DFT results

Ge₂Ru₂Y in I4/mmm, No. 139
functional: PBEsol
volume: 17 Å³/atom
experimental value: volume = 17.56 Å³/atom (diffraction)

half-Heusler RuTeZr
functional: N12
bulk modulus: 156 GPa

Ag₅W in R32, No. 155
functional: PBEsol
lowest optical phonon at the zone centre (negative if imaginary): 65.08 cm⁻¹
resistivity from phonons at 300 K (in the basal plane): 100.3 μΩ cm
resistivity from phonons at 300 K (along c): 53.96 μΩ cm
electron-phonon coupling constant λ: 0.512
electrons' mean free path at 300 K: 2.610 nm

CdSe (cadmium selenide) in P4₂/mnm, No. 136
functional: MVS
calculated band gap: 2.1 eV
experimental value: CdSe (phase not stated): band gap = 1.74 eV (bulk, direct)

VNb2TaC4 in Pmmm
functional: PBEsol
bulk modulus: 321 GPa

ZnO2 in Pa-3, +1% biaxial strain in the (110) plane
functional: GW (G0W0@HSE06)
remark: doubtful: the k-points may have missed a band edge, or a crossing of bands
calculated band gap: 5.6 eV
experimental value: ZnO2 (Pa-3): band gap = 4.6 eV (nanostructure, optical absorption)

Cd₂SSe₂Sn in P3m1, No. 156
functional: HSE06
remark: doubtful: it includes the strain energy of another functional's geometry
formation energy: -0.5 eV/atom

YScZnIn in F-43m
functional: TPSS
volume: 22 Å³/atom

Zn3Pt6CoNi2 in C2/m, on the lattice of Mg3Pt6CoNi2
functional: PBEsol+SOC
density of states within about 0.4 eV of the Fermi level: 0.897 states/eV per atom
largest spin moment on one atom: 1.888 μB
largest orbital moment on one atom, in size: 0.127 μB

TiVGe in Ima2
functional: r²SCAN
phonon-limited resistivity at 300 K: 50 μΩ cm

AgF₆GaSn in P312, No. 149
functional: r²SCAN
mean electron effective mass: 0.60 m_e

ordered KMg₀.₅Zn₀.₅AuSe₂ in C222, No. 21
functional: optB88-vdW
remark: doubtful: the cell and its end members may not have kept one structure
energy of mixing from KMgAuSe2 and KZnAuSe2 in the P2/c structure: 2.590 meV/atom

CGe₅ in P2₁, No. 4, +4.5% strain along [010], no Poisson relaxation
functional: HSE06
remark: doubtful: it relaxed to a cell whose proportions differ from the given one's by over 8%
density of states within about 0.4 eV of the Fermi level: 0.104 states/eV per atom
energy relative to the unstrained cell: 9.688 meV/atom
uniaxial stress, positive in tension: 3.901 GPa

ordered AlP₀.₄As₀.₄Sb₀.₂ in R3m, No. 160
functional: HISS
calculated band gap: 1.1 eV

ordered In₀.₇₅Ga₀.₂₅As in Pmm2, No. 25
functional: PET-OMAD-S+D3(BJ) (machine-learned potential)
highest zone-centre vibration of the computed cell: 249.6 cm⁻¹

BaVSbO6 in P312
functional: PBEsol+U
mean electron effective mass: 0.95 m_e

Co2NiGe2 in R3m, at 12 GPa
functional: AM05
calculated band gap: 0.0 eV

AlAs₂Ga₄InSb₄ in C2, No. 5
functional: PET-OMAD-S (machine-learned potential)
bulk modulus: 52 GPa

Hf2GaC in R-3m
functional: PET-MAD-S 1.6 (machine-learned potential)
shear modulus (Hill average): 95.16 GPa
Young's modulus (Hill average): 231.7 GPa
elastic constant C11: 297.2 GPa
elastic constant C12: 65.46 GPa
elastic constant C13: 48.42 GPa
elastic constant C33: 311.9 GPa

zinc blende ZnSe, (110) in-plane biaxial strain of -2%
functional: HSE06
calculated smallest direct gap: 2.435 eV
experimental value: unstrained ZnSe (F-43m): band gap = 2.67 eV (300 K, direct)

La2NbVO8 in I-4m2
functional: PET-OMat-S (machine-learned potential)
volume: 16 Å³/atom

Ni₃PtW in Cm, No. 8
functional: PBEsol
bulk modulus: 275 GPa

NbPt in P4/mmm, No. 123
functional: PBEsol+DMFT
largest lasting moment of a d shell in the paramagnet: 0.097 μB
largest instantaneous moment of a d shell: 1.725 μB
mass enhancement of the quasiparticles: 1.075

BaMg2As2O8 in R-3
functional: DD-r²SCANH
calculated band gap: 7.7 eV

ScZn3 in Pm-3m
functional: HSEsol
calculated band gap: 0.0 eV

BeZnSTe in R3m, +1.6% uniaxial strain along [0001]
functional: r²SCAN
lattice constant a: 3.890 Å
lattice constant c: 19.71 Å
density: 4.514 g/cm³
mean distance to the nearest neighbour: 2.357 Å
shortest distance from Te to its first shell of neighbours: 2.458 Å
longest distance from Te to its first shell of neighbours: 2.544 Å

SrPbF₆ (strontium hexafluoroplumbate) in R-3, No. 148
functional: PBEsol
remark: without LO-TO splitting
highest zone-center phonon frequency: 541 cm-1

Ga3AlSb3N in Pmm2
functional: BEEF-vdW
calculated band gap: 0.0 eV

Nb2H in C2/m
functional: PBEsol
density of states within about 0.2 eV of the Fermi level: 0.566 states/eV per atom
mean Fermi velocity: 4.986 10⁵ m/s
shear modulus (Hill average): 50.57 GPa
Young's modulus (Hill average): 139.7 GPa
Drude plasma energy (mean over directions): 6.417 eV
resistivity times mean free path, ρλ (mean over directions): 7.897 10⁻¹⁶ Ω m²

ordered Ag₂Te₀.₅Se₀.₅ in P4mm, No. 99
functional: LDA
formation energy: 0.1 eV/atom

InSiTi₆ in P-6m2, No. 187
functional: PBEsol
remark: without LO-TO splitting
highest zone-center phonon frequency: 281 cm-1

In3Ga3AlSb7 in R3m
functional: r²SCAN+D3(BJ)-ATM
volume: 31 Å³/atom